Simulation summary

Q: What does PET-MAD-S 1.6 (machine-learned potential) give for HgMgNa$_2$F$_6$ (#146)?
A: The atomic volume is 13.3 Å³/atom.

Task: estimate the rVV10 result for Al$_2$SeSCl$_2$ (#6).
Answer: atomic volume 24.9 Å³/atom

Task: estimate the BEEF-vdW result for Cr3Si-type NiV$_3$.
Answer: atomic volume 12.8 Å³/atom

Q: What does PBEsol give for Ba2CdO3 (P-3m1)?
A: The atomic volume is 17.8 Å³/atom.

Task: estimate the SG4 result for ZrHf$_3$C$_2$N$_2$ (#187).
Answer: atomic volume 11.9 Å³/atom

As measured, unstrained WO3 (P21/c) has a volume of 13.22 Å³/atom (diffraction).
Task: estimate the CHGNet 0.3.0 (machine-learned potential) result for orthorhombic tungsten trioxide (#60) (+1% strain applied along the [100] axis) (remark: doubtful).
Answer: atomic volume 14.5 Å³/atom

In experiments on PtCr3 (Pm-3n) at ambient pressure, the volume is 13.08 Å³/atom (diffraction).
Task: estimate the r2SCAN result for A15 PtCr$_3$ (at 3 GPa).
Answer: atomic volume 12.3 Å³/atom

Task: estimate the PET-OMAD-S (machine-learned potential) result for Ga$_3$AlIn$_2$P$_6$ (#1).
Answer: atomic volume 21.8 Å³/atom